Computed values

* Cr3C2 in Cmcm, +2% biaxial strain in the (001) plane: r²SCAN lattice parameter a 2.868 Å, b-axis lattice constant 9.355 Å, unit-cell edge length c 6.736 Å, mass density 6.616 g/cm³, mean distance to the closest neighbouring atom 1.967 Å, shortest Cr–neighbor distance in the first coordination shell 1.934 Å; vs experimental value: unstrained Cr3C2 (orthorhombic, Pnma): density 6.6 g/cm³
* Mn2Pt in P-3m1, at 20 GPa: GGA-PBEsol lattice parameter a 4.098 Å, unit-cell edge length c 5.056 Å, mass density 13.77 g/cm³, mean distance to the closest neighbouring atom 2.472 Å, d_avg (Mn site to first-shell neighbours) 2.614 Å
* chromium diboride (CrB2) in R-3m, +2.4% biaxial strain in the (10-10) plane: r²SCAN lattice parameter a 2.904 Å, unit-cell edge length c 19.57 Å, mass density 5.050 g/cm³, mean distance to the closest neighbouring atom 1.866 Å, shortest Cr–neighbor distance in the first coordination shell 2.124 Å, maximum first-shell Cr–neighbour separation r_max 2.261 Å; vs experimental value: unstrained CrB2 (AlB2 type, P6/mmm): density 5.16 g/cm³ (X-ray)
* LaGa2Sb in P4/mmm: GGA-PBEsol lattice parameter a 4.573 Å, unit-cell edge length c 4.431 Å, mass density 7.172 g/cm³, mean distance to the closest neighbouring atom 3.184 Å
* Sn4GeSi3 in P3m1, at 2 GPa: r²SCAN lattice parameter a 4.158 Å, unit-cell edge length c 14.15 Å, mass density 4.951 g/cm³, mean distance to the closest neighbouring atom 2.537 Å, shortest Sn–neighbor distance in the first coordination shell 2.569 Å, maximum first-shell Sn–neighbour separation r_max 2.708 Å
* A15 triniobium germanide in Pm-3n: r²SCAN lattice parameter a 5.145 Å, mass density 8.569 g/cm³, mean distance to the closest neighbouring atom 2.648 Å, shortest Ge–neighbor distance in the first coordination shell 2.876 Å, maximum first-shell Ge–neighbour separation r_max 2.876 Å; vs experimental value: a = 5.152 Å (A15, neutron irradiated to 0.75e19 n/cm2, disordered, X-ray diffraction), density 8.47 g/cm³ (β-W type, X-ray density)
* MnCo3Al2 in P-3m1: r²SCAN lattice parameter a 4.008 Å, unit-cell edge length c 9.837 Å, mass density 6.933 g/cm³, mean distance to the closest neighbouring atom 2.437 Å
* V2Se3 in C2/m, -0.8% uniaxial strain along [010]: r2SCAN+D3(BJ) lattice parameter a 13.03 Å, b-axis lattice constant 3.171 Å, unit-cell edge length c 11.38 Å, mass density 5.838 g/cm³, mean distance to the closest neighbouring atom 2.455 Å, shortest Se–neighbor distance in the first coordination shell 2.420 Å
* Rb2KYF6 in Fm-3m: HSE lattice parameter a 9.393 Å, mass density 3.309 g/cm³, mean distance to the closest neighbouring atom 2.429 Å
* RaMoF6 in R-3m, +2% biaxial strain in the (11-20) plane: r²SCAN lattice parameter a 7.734 Å, unit-cell edge length c 7.602 Å, mass density 5.615 g/cm³, mean distance to the closest neighbouring atom 2.071 Å, shortest F–neighbor distance in the first coordination shell 1.944 Å, maximum first-shell F–neighbour separation r_max 1.979 Å
* Mg2SiS4 in P-3m1: r²SCAN lattice parameter a 7.354 Å, unit-cell edge length c 5.943 Å, mass density 2.445 g/cm³, mean distance to the closest neighbouring atom 2.261 Å
* CaCoGe in P4/nmm, at 9 GPa: r²SCAN lattice parameter a 3.937 Å, unit-cell edge length c 6.513 Å, mass density 5.647 g/cm³, mean distance to the closest neighbouring atom 2.528 Å, shortest Ge–neighbor distance in the first coordination shell 2.338 Å, maximum first-shell Ge–neighbour separation r_max 2.338 Å
* NbCrMo2C2N2 in P-3m1, +3% uniaxial strain along [11-20]: r²SCAN lattice parameter a 2.875 Å, unit-cell edge length c 22.29 Å, mass density 7.949 g/cm³, mean distance to the closest neighbouring atom 2.136 Å, shortest N–neighbor distance in the first coordination shell 2.074 Å, maximum first-shell N–neighbour separation r_max 2.230 Å
* Zr4Fe2Pt2SbAs3 in C2, -3% biaxial strain in the (100) plane: r²SCAN lattice parameter a 13.65 Å, b-axis lattice constant 5.911 Å, unit-cell edge length c 5.929 Å, mass density 9.327 g/cm³, mean distance to the closest neighbouring atom 2.539 Å, shortest As–neighbor distance in the first coordination shell 2.522 Å
* LiBSe2 in I-42d, -0.5% uniaxial strain along [001]: HSE lattice parameter a 5.659 Å, unit-cell edge length c 8.761 Å, mass density 4.159 g/cm³, mean distance to the closest neighbouring atom 2.184 Å, shortest Li–neighbor distance in the first coordination shell 2.535 Å, maximum first-shell Li–neighbour separation r_max 2.535 Å
* In2AsBi in I-42d: r²SCAN lattice parameter a 6.442 Å, unit-cell edge length c 12.78 Å, mass density 6.433 g/cm³, mean distance to the closest neighbouring atom 2.728 Å
* Mg3PdAu5Zn3 in Imm2, +0.5% uniaxial strain along [100]: r²SCAN lattice parameter a 4.492 Å, b-axis lattice constant 13.44 Å, unit-cell edge length c 6.425 Å, mass density 11.65 g/cm³, mean distance to the closest neighbouring atom 2.722 Å, shortest Pd–neighbor distance in the first coordination shell 2.703 Å
* GeBi2Sb2Te7 in P-3m1: rev-vdW-DF2 lattice parameter a 4.346 Å, unit-cell edge length c 23.83 Å, mass density 6.934 g/cm³, mean distance to the closest neighbouring atom 3.060 Å, shortest Bi–neighbor distance in the first coordination shell 3.076 Å, maximum first-shell Bi–neighbour separation r_max 3.255 Å
* AuSb3O6 in P2/m, at 15 GPa: GGA-PBEsol lattice parameter a 3.669 Å, b-axis lattice constant 5.454 Å, unit-cell edge length c 6.530 Å, mass density 8.636 g/cm³, mean distance to the closest neighbouring atom 2.069 Å, shortest O–neighbor distance in the first coordination shell 1.979 Å
* Mn2CoZnC in P4/mmm: GGA-PBEsol lattice parameter a 3.800 Å, unit-cell edge length c 3.706 Å, mass density 7.640 g/cm³, mean distance to the closest neighbouring atom 2.032 Å
* Pb2Cd2S3Se in P4/mmm: r²SCAN lattice parameter a 5.820 Å, unit-cell edge length c 5.743 Å, mass density 6.952 g/cm³, mean distance to the closest neighbouring atom 2.872 Å
* Mg2CuAlSe4 in I-4, at 6 GPa: HSE lattice parameter a 5.619 Å, unit-cell edge length c 11.16 Å, mass density 4.291 g/cm³, mean distance to the closest neighbouring atom 2.388 Å, ⟨d_NN⟩ (Al site, 4-fold coordination) 2.347 Å
* HfZrS2Se2 in C2/m: r2SCAN+D3(BJ) lattice parameter a 13.66 Å, b-axis lattice constant 3.696 Å, unit-cell edge length c 6.414 Å, mass density 5.661 g/cm³, mean distance to the closest neighbouring atom 2.588 Å, conventional unit-cell parameter β 117.0 deg
* Ba2Ca2LiZn in Amm2: r²SCAN lattice parameter a 4.606 Å, b-axis lattice constant 4.476 Å, unit-cell edge length c 23.92 Å, mass density 2.876 g/cm³, mean distance to the closest neighbouring atom 3.181 Å
* C2HCl5 in P2_1/c: HSE06+D3 lattice parameter a 6.673 Å, b-axis lattice constant 11.71 Å, unit-cell edge length c 9.656 Å, mass density 1.886 g/cm³, mean distance to the closest neighbouring atom 1.564 Å, conventional unit-cell parameter β 109.2 deg; vs experimental value: b = 11.367 Å (single crystal, 85 K, single-crystal X-ray diffraction, on the paper's own axes)
* pentacopper silicide (Cu5Si) in P-62m: r²SCAN lattice parameter a 4.398 Å, unit-cell edge length c 4.139 Å, mass density 8.283 g/cm³, mean distance to the closest neighbouring atom 2.510 Å; vs experimental value: Cu5Si (cubic, P4332): density 7.9 g/cm³
* PdSn4 in Ccce: r²SCAN lattice parameter a 6.483 Å, b-axis lattice constant 11.67 Å, unit-cell edge length c 6.398 Å, mass density 7.978 g/cm³, mean distance to the closest neighbouring atom 2.800 Å, shortest Pd–neighbor distance in the first coordination shell 2.800 Å; vs experimental value: a = 6.442, b = 11.445, c = 6.389 Å (on the paper's own axes)
* Sr3Bi2O4Te2 in R-3m: rVV10 lattice parameter a 3.879 Å, unit-cell edge length c 56.80 Å, mass density 6.732 g/cm³, mean distance to the closest neighbouring atom 2.721 Å
* C2H8ClN5O in P-1, at 6 GPa: HSE06+D3 lattice parameter a 5.565 Å, b-axis lattice constant 5.829 Å, unit-cell edge length c 8.446 Å, mass density 1.934 g/cm³, mean distance to the closest neighbouring atom 1.131 Å, shortest O–neighbor distance in the first coordination shell 0.975 Å
* double perovskite Ba2YSbO6 in Fm-3m: HSE lattice parameter a 8.414 Å, mass density 6.481 g/cm³, mean distance to the closest neighbouring atom 2.209 Å; vs experimental value: a = 8.403 Å
* PtAu2AgIn2 in R3m, at 4.5 GPa: r²SCAN lattice parameter a 4.092 Å, unit-cell edge length c 25.30 Å, mass density 12.58 g/cm³, mean distance to the closest neighbouring atom 2.716 Å, shortest Au–neighbor distance in the first coordination shell 2.693 Å, maximum first-shell Au–neighbour separation r_max 2.900 Å
* hexagonal Pd2Ge: r²SCAN lattice parameter a 6.685 Å, unit-cell edge length c 3.505 Å, mass density 10.48 g/cm³, mean distance to the closest neighbouring atom 2.532 Å, shortest Pd–X distance (X any atom) 2.480 Å; vs experimental value: a = 6.67 Å (C22), density 10.69 g/cm³ (Fe2P type, X-ray density)